| Crystal | Space group | Case | Method | Remark | Result | expt. |
|---|---|---|---|---|---|---|
| HfZrTa2S8 | P2/m | neutral S vacancy (next to 2 Hf and 1 Ta), 24-atom cell | AM05 | - | average DOS within approximately ±0.4 eV of the Fermi level 0.469 states/eV per atom | - |
| LiAgF2 (110) surface | Pmn21, no. 31 | 8.5-Å-thick slab | HSEsol | - | electron affinity (EA) 4.59 eV | - |
| La3Co4Sn13 | Pm-3n, no. 223 | zinc on the tin site (ZnSn) (12-fold site), 1 out of 26 | DFT (PBEsol) | - | lattice parameter along the a axis 9.526 Å; mean distance between the dopant and its 12 nearest neighbours 3.217 Å; relative change in volume per atom -0.701 % | - |
| pyrite FeS2 | Pa-3 | P substituting for S, 12.5% P | SCAN | - | calculated widest gap in the density of states around EF 0.296 eV; calculated energy separation between the highest filled and lowest empty states 0.000 eV | - |
| TiHf2NbO8 | Pmmm | - | rSCAN | - | net spin moment 0.04 Bohr magnetons per atom | - |
| tetragonal WSi2 (110) surface | I4/mmm, no. 139 | 6.8-Å-thick slab | optB88-vdW | doubtful: it includes the strain energy of another functional's geometry | surface energy σ 2.33 J/m² | - |
| HfZrSi2S2 | Imma, no. 74 | - | B3LYP | doubtful: it includes the strain energy of another functional's geometry | mixing energy relative to ZrSiS and HfSiS in the P4/nmm structure 3.294 meV per atom | - |
| Ga3P2As (11-20) surface | P3m1, no. 156 | 5.8-Å-thick slab | WC | - | electron affinity (EA) 4.97 eV | - |
| wurtzite AlP | P63mc | neutral Al vacancy, 36-atom cell | DFT-LDA | doubtful: the moment doesn't fit the electron count, so bands are partly filled on this k-mesh | total magnetic moment per cell 1.481 μB; maximum local spin moment 0.544 μB | - |
| InAlSbBi (11-20) surface | R3m, no. 160 | 6.9-Å-thick slab | PET-OMat-S (machine-learned potential) | - | surface energy σ 0.37 J/m² | - |
| AuZn (11-20) surface | P63/mmc, no. 194 | 8.1-Å-thick slab | PBEsol+D3(BJ) | doubtful: it includes the strain energy of another functional's geometry | surface energy σ 1.18 J/m² | - |
| Sb4Se3TeS2 | Cm, no. 8 | - | PBEsol+D3 | - | volume per atom 25.9 Å³/atom | - |
| Hf2TaSe6 | P-3m1 | Sb substituting for Se (site 2 of 3), 1 in 24 | rev-vdW-DF2 | - | lattice parameter along the a axis 3.651 Å; cell parameter along the c axis 18.60 Å; mean distance between the dopant and its 3 nearest neighbours 2.835 Å; relative change in volume per atom 0.537 % | - |
| ThCr2Si2-type LaNi2As2 (101) surface | - | 3.8-Å-thick slab | r2SCAN meta-GGA | - | work function Φ 4.49 eV | - |
| HfSi3O8 | P2, no. 3 | neutral oxygen-site vacancy (VO) (site 2 of 4), supercell of 24 atoms | DFT (PBE) | - | average outward movement of the atoms coordinating the defect site -0.152 Å; largest host-atom relaxation distance 0.569 Å | - |
| CuAgAl2Se4 | I-4 | - | DFT (PBEsol) | - | density 4.956 g cm⁻³; average nearest-neighbour interatomic distance 2.429 Å; lattice parameter along the a axis 5.717 Å; cell parameter along the c axis 11.10 Å; average nearest-neighbor distance around Cu (CN = 4) 2.411 Å; average nearest-neighbor distance around Ag (CN = 4) 2.586 Å | - |
| InGa3As2Sb2 | P3m1, no. 156 | neutral arsenic-site vacancy (VAs) (next to 4 Ga), +1.6% biaxial (0001) strain, 32-atom supercell, elemental reference states | DFT (PBE) | - | E_f 2.34 eV | - |
| Ge5C (11-20) surface | P3m1, no. 156 | 5.7-Å-thick slab | DFT-LDA | - | calculated bandgap 0.00 eV | - |
| LaNiAlSb (100) surface | Pmn21, no. 31 | 4.2-Å-thick slab | DFT (PBE) | - | average DOS within approximately ±0.2 eV of the Fermi level 0.852 states/eV per atom | - |
| Ir2Zn11 | I-43m | Ni substituting for Ir, 1 in 4 | PET-OMat-S (machine-learned potential) | - | substitution energy E_sub 0.27 eV | - |
| TaAsP (010) surface | C2/m, no. 12 | 5.0-Å-thick slab | r2SCAN meta-GGA | - | surface energy σ 1.96 J/m² | - |
| Ni2CuSn (010) surface | Ama2, no. 40 | 9.2-Å-thick slab | r2SCAN+rVV10 | - | average DOS within approximately ±0.2 eV of the Fermi level 0.692 states/eV per atom | - |
| Au5CuSn6 (100) surface | C2/m, no. 12 | 19.8-Å-thick slab | MACE-MPA-0 (machine-learned potential) | - | surface energy σ 0.54 J/m² | - |
| RhAl3 (111) surface | Pm-3m, no. 221 | 4.4-Å-thick slab | DFT-LDA | - | average DOS within approximately ±0.2 eV of the Fermi level 0.356 states/eV per atom | - |
| Nb4CN3 | Fmm2, no. 42 | neutral niobium-site vacancy (VNb) (next to 2 C and 4 N), supercell of 24 atoms | DFT (PBE) | - | average DOS within approximately ±0.4 eV of the Fermi level 0.328 states/eV per atom | - |
| In2GaS4 | P3m1, no. 156 | - | PBE+D3(BJ) | - | E_form -0.60 eV per atom | - |
| Hf3ZrCN3 | Cm | - | DFT (PBE) | - | average DOS within approximately ±0.4 eV of the Fermi level 0.268 states/eV per atom | - |
| TiMoN | I41md | - | SCAN | - | average DOS within approximately ±0.2 eV of the Fermi level 0.772 states/eV per atom | - |
| scheelite-type YAsO4 | I41/a | - | vdW-DF | - | calculated bandgap 4.16 eV | - |
| GeP | - | selenium on the phosphorus site (SeP) (site 1 of 3) in a sheet, 1 out of 18 | MACE-MPA-0+D3(BJ) (machine-learned potential) | - | substitution energy E_sub -0.48 eV | - |
| alpha-quartz-type BeF2 | - | - | r2SCAN meta-GGA | doubtful | volume per atom 10.8 Å³/atom | volume 11.21 Å³/atom (100 K, diffraction) |
| 3C-SiC (110) surface | - | H-terminated 6.2 Å slab | MS2 | - | electron affinity (EA) 2.57 eV | - |